{"formula": "NdCsO₂", "sg": "R3̄m, no. 166", "xc": "SevenNet-0+D3(BJ) (machine-learned potential)", "V/N [Å^3/atom]": 20.1, "expt.": "NdCsO2 (P63/mmc): volume = 20.03 Å³/atom (diffraction)"}
{"formula": "TlRbSe", "sg": "F-43m", "xc": "HSE06", "V/N [Å^3/atom]": 40.1}